ZnSnPAs (Pmm2, No. 25) (uniaxial [010] strain of +0.5%) was studied in revPBE+D3(BJ), where its calculated direct band gap equals 0.179 eV.
Within SevenNet-l3i5 (machine-learned potential), LuPd₄P₂ (P4₂/mnm, No. 136) is found to have a Hill shear modulus of 23.35 GPa, a VRH-averaged elastic modulus E of 66.02 GPa, an elastic tensor component C11 of 164.7 GPa, an elastic tensor component C12 of 127.6 GPa, an elastic tensor component C13 of 110.0 GPa and an elastic tensor component C33 of 141.0 GPa.
Within MACE-MPA-0 (machine-learned potential), Ti₂N₂O (Cmc2₁, No. 36) is found to have a Hill shear modulus of 25.73 GPa, a VRH-averaged elastic modulus E of 68.73 GPa, a ν (Hill average) of 0.336, a longitudinal sound velocity vl (polycrystalline) of 6.146 km/s, a polycrystalline shear wave velocity of 3.057 km/s and a ΘD (elastic) of 398.3 K.
Within DFT (r2SCAN), InSb (under an applied pressure of 2 GPa) (remark: without LO-TO splitting) is found to have an ω_max(Γ) of 185 1/cm. As measured, InSb (zincblende, F-43m) at ambient pressure has a highest zone-centre phonon of 179.6 cm⁻¹ (300 K, polarized micro-Raman).
Within DFT (r2SCAN), a sheet of Pb2Sn2I7Br (+2% biaxial strain in its plane) (remark: doubtful) is found to have an electron affinity (EA) of 4.04 eV.
stannite-type Cu₂CoSiS₄ (biaxial ε∥ = +1.6%, (001) plane) was studied in DFT (PBEsol), where its density of states within about 0.4 eV of the Fermi energy equals 0.435 states/eV per atom, its highest spin moment of any atom equals 1.911 Bohr magnetons and its energy relative to the unstrained structure equals 2.616 meV/atom.
Within DFT (r2SCAN), CrTiCN (P4/mmm, No. 123) (remark: not the ground state) is found to have a net magnetic moment μ of 0.70 μ_B/atom.
Within DFT (r2SCAN), Ag₃BO₃ (R32, No. 155) (uniaxial [0001] strain of +2.4%) is found to have a cell volume per atom of 13.5 Å³ per atom. When unstrained Ag3BO3 (R32) is measured, the volume is 13.59 Å³/atom (diffraction).
Within DFT (PBEsol), ordered AlP₀.₂₅As₀.₇₅ (P-43m, No. 215) (uniaxial [001] strain of +2%) (remark: without LO-TO splitting) is found to have an ω_max(Γ) of 392 1/cm.
fluorite-type BaCl₂ was studied in DFT (PBE), where its ν (Hill average) equals 0.324, its longitudinal sound velocity vl (polycrystalline) equals 3.615 km/s, its polycrystalline shear wave velocity equals 1.846 km/s and its ΘD (elastic) equals 190.6 K.
Within DFT (PBE), Mg2Cu5 (I4/mmm) (+3% biaxial strain in the (001) plane) is found to have a density of states within about 0.2 eV of the Fermi energy of 0.338 states/eV per atom and a ⟨σ∥⟩ (tension positive) of 2.486 GPa.
Within PET-MAD-S 1.6 (machine-learned potential), ZrTaSi₂ (R-3m, No. 166) is found to have an elastic tensor component C44 of 110.7 GPa, a ν (Hill average) of 0.326, a longitudinal sound velocity vl (polycrystalline) of 5.284 km/s, a polycrystalline shear wave velocity of 2.686 km/s and a ΘD (elastic) of 342.3 K.
Within DFT (PBEsol), VPt₂Se₄Te₂ (C2/m, No. 12) is found to have a lattice parameter along the a axis of 6.635 Å, a cell length b of 11.15 Å, a c-axis lattice parameter of 5.312 Å, a crystallographic density Dx of 8.564 g/cm3, an average distance from each atom to its closest neighbor of 2.544 Å and an interaxial angle β in the conventional cell of 93.00 degrees.
Within MACE-MPA-0 (machine-learned potential), TiTaCo₆ (P4/mmm, No. 123) is found to have a bulk modulus B0 of 211 GPa.
Within DFT (PBEsol), WP₂ (Pa-3, No. 205) is found to have a density of states within about 0.4 eV of the Fermi energy of 1.292 states/eV per atom.
CaMg₁₄Ta (P-6m2, No. 187) was studied in rev-vdW-DF2 (remark: doubtful: it includes the strain energy of another functional's geometry), where its formation energy equals 0.12 eV per atom.
Within DFT (PBE), VO₂ (I4/m, No. 87) (under an applied pressure of 5 GPa) is found to have a relative change in volume ΔV/V0 of -4.573 %.
Within PBE+D3(BJ), ordered Ga₀.₅Al₀.₅N (Pm, No. 6) (remark: doubtful: it includes the strain energy of another functional's geometry) is found to have a formation energy of -0.71 eV per atom.
K6TaNbSe8 (R3) was studied in DFT (r2SCAN), where its hole effective mass (harmonic mean over directions) equals 1.178 mₑ.
Within DFT (r2SCAN), Sc2InGaSe6 (R3) (+1% biaxial strain in the (0001) plane) is found to have an out-of-plane strain ε⊥ for the (0001) orientation of -0.933 %.
half-Heusler LuAuSn (under an applied pressure of 1 GPa) was studied in MACE-MPA-0 (machine-learned potential) (remark: without LO-TO splitting), where its ω_max(Γ) equals 143 1/cm.
Within DFT (PBEsol), Ta3N5 (Cmcm) (-2% biaxial strain in the (001) plane) is found to have a lattice parameter along the a axis of 3.806 Å, a cell length b of 10.02 Å, a c-axis lattice parameter of 10.41 Å, a crystallographic density Dx of 10.25 g/cm3, an average distance from each atom to its closest neighbor of 1.972 Å and a minimum first-shell coordination distance d_min of N of 1.931 Å. Measurements on Ta3N5 (Cmcm) find a = 3.886, b = 10.212, c = 10.262 Å (diffraction, on the paper's own axes). Measurements on unstrained Ta3N5 (Cmcm) find a density of 9.85 g/cm³.
Within DFT (PBE), La₂PtAgGe₂ (P-6m2, No. 187) is found to have a density of states within about 0.2 eV of the Fermi energy of 0.589 states/eV per atom.
Within TPSS, ordered In₀.₅Ga₀.₅Bi (P-4m2, No. 115) (remark: doubtful) is found to have a density of states within about 0.2 eV of the Fermi energy of 0.245 states/eV per atom.
Within DFT (PBE), an atomically thin sheet of TiSnS₄ (biaxial strain ε∥ = +1%) is found to have an electron affinity (EA) of 6.34 eV.
Within DFT (PBE), ZnSnO3 (R3c) (+3% biaxial strain in the (0001) plane, other dimensions held) (remark: doubtful) is found to have an εs of 24.7.
ZrSiO₄ (Cmmm, No. 65) was studied in SevenNet-l3i5 (machine-learned potential), where its Hill shear modulus equals 120.2 GPa and its VRH-averaged elastic modulus E equals 310.1 GPa. Experiment gives ZrSiO4 (zircon, I41/amd) a shear modulus of 98.5 GPa (293 K, resonant ultrasound spectroscopy) and a Young's modulus of 165 GPa (ceramic, 298 K).
In₇P₃Sb₄ (Imm2, No. 44) (uniaxial [100] strain of +0.5%) was studied in DFT (PBE), where its longest In–X distance (X = first-shell neighbor) equals 2.836 Å and its average strain perpendicular to the loading direction equals -0.146 %.
Within GLLB-SC, ScCu2InO4 (C2/m) (-1.5% uniaxial strain along [001]) (remark: doubtful) is found to have a hole effective mass (harmonic mean over directions) of 3.252 mₑ.
Mg₂SiGeO₆ (R3, No. 146) was studied in DFT (PBE), where its crystallographic density Dx equals 4.254 g/cm3, its average distance from each atom to its closest neighbor equals 1.867 Å, its lattice parameter along the a axis equals 4.904 Å, its c-axis lattice parameter equals 13.79 Å and its ⟨d⟩ from the Si site to its 6 NNs equals 1.824 Å.
Within PET-OMat-S (machine-learned potential), Ti2TaNi2Al11 (P4mm) (+2% biaxial strain in the (100) plane) is found to have a cell volume per atom of 15.4 Å³ per atom.
spinel CdY₂Se₄ was studied in CHGNet 0.3.0 (machine-learned potential), where its cell volume per atom equals 29.5 Å³ per atom.